PBE+D3(BJ) predicts that beta-gallium(II) selenide (#194) has a unit-cell parameter a of 3.774 Å and a c-axis length of 15.94 Å. Experimentally, it has a = 3.755, c = 15.94 Å (hexagonal).

DFT (PBE) gives AlBP2(010) surface (#8) (6.6 Å thick film) (remark: doubtful: it includes the strain energy of another functional's geometry) a surface energy σ of 0.89 J/m^2.

revPBE gives α-Sr2VO4(001) surface (12.8 Å thick film) a surface energy σ of 0.61 J/m^2.

r2SCAN meta-GGA predicts that Ga2AlSb3(100) surface (#44) (8.7 Å thick film) has an EA of 3.95 eV.

WC gives Ni2Al3In3 (#10) (remark: doubtful: it includes the strain energy of another functional's geometry) an energy relative to the composition-weighted average of NiAl3 and NiIn3 in their R-3m forms of 97.12 meV atom⁻¹.

DFT (PBEsol) gives YLu3O6 (#146) a mean atomic volume of 13.6 Å³ per atom.

DFT (PBE) gives rock-salt yttrium antimonide (#225) a unit-cell parameter a of 6.203 Å, a D_calc of 5.862 g cm⁻³, an average nearest-neighbor distance of 3.102 Å and an average distance from Sb to its 6 nearest neighbors of 3.102 Å. Experiment gives it a = 6.163 Å (rock salt, powder XRD refinement) and a density of 5.97 g/cm³ (298 K).

DFT (PBEsol) gives the (11-20) surface of SnGeSeTe (R3m) (8.4 Å film) a surface energy σ of 0.32 J/m^2.

PET-MAD-S 1.6 (machine-learned potential) predicts that Hf2ZrN2 (#10) has a modulus of rigidity (Hill average) of 101.2 GPa, a Hill-averaged Young's modulus of 254.3 GPa, a Hill-averaged Poisson ratio of 0.256, an isotropic aggregate VP of 5.251 km/s, a shear sound speed (polycrystalline) of 3.005 km/s and a Debye temperature ΘD from the average sound velocity of 411.3 K.

PBEsol+D3 gives K4AgAuSb2 (#12) an effective mass of electrons of 0.33 m₀.

r2SCAN meta-GGA predicts that BeCdZnSe3(11-20) surface (#156) (4.0 Å thick film) has an average nearest-neighbor distance of 2.299 Å, a z_max − z_min of the slab's atomic positions of 2.848 Å and a shortest interatomic distance of 2.136 Å.

SevenNet-l3i5 (machine-learned potential) predicts that a neutral Ni vacancy in CoNi2Si6 (Immm) (36-atom cell, from the pure elements) has a defect formation enthalpy ΔHf of 1.38 eV.

DFT (PBE) gives a sheet of HfVS4 (#10) (1 layer thick) (remark: doubtful: it includes the strain energy of another functional's geometry) a formation energy of -1.22 eV/atom.

r2SCAN meta-GGA predicts that the (010) surface of Cd2ZnSeTe2 (Imm2) (8.8 Å film) has an average nearest-neighbor distance of 2.635 Å, a z_max − z_min of the slab's atomic positions of 7.343 Å and a shortest interatomic distance of 2.484 Å.

DFT (PBEsol) predicts that calcium magnesium silicide(010) surface (#62) (6.6 Å thick film) has an ionization energy of 3.73 eV.

SCAN predicts that rock-salt barium monoxide(001) surface (#225) (8.2 Å thick film) has an EA of 0.80 eV. Experimentally, BaO (Fm-3m) has an electron affinity of 1 eV (single crystal, approximate value, optical).

PBEsol+D3(BJ) predicts that a neutral Cu-site vacancy in Cu2Ga2S3Se (#5) (cell size N_atoms = 32) has a theoretical widest gap in the density of states around EF of 1.046 eV and a theoretical ε(lowest unoccupied) − ε(highest occupied) of 0.000 eV. In experiments on undoped CuGaS1.5Se0.5 (alloy, I-42d), the optical gap is 2.14 eV (absorption).

r2SCAN meta-GGA gives Hg substituting for Al (site 2 of 5) in GaAl5N5P (#156) (substitution level 1/15) a DOS near EF (about ±0.4 eV) of 0.027 states/eV per atom.

r²SCAN+D3(BJ) gives In3Ga3Se5Te (#8) an effective mass of electrons of 0.13 m₀.

DFT (PBEsol) predicts that Pt2Al3(10-10) surface (#164) (10.9 Å thick film) has an average nearest-neighbor distance of 2.481 Å, a z_max − z_min of the slab's atomic positions of 9.479 Å and a shortest interatomic distance of 2.439 Å.

DFT-LDA gives PdNiAl3(11-20) surface (#156) (4.1 Å thick film) a WF of 4.84 eV.

r²SCAN+D4 gives Th2CeO6(001) surface (#71) (5.8 Å thick film) a theoretical bandgap energy of 1.78 eV.

PBE+D3(BJ) gives a sheet of HfTaSe4 (P2/m) (1 layer) a WF of 4.79 eV.

DFT (PBEsol) predicts that Ag substituting for Na in B1 sodium iodide (substitution level 1/16) has an energy of substitution of 2.38 eV.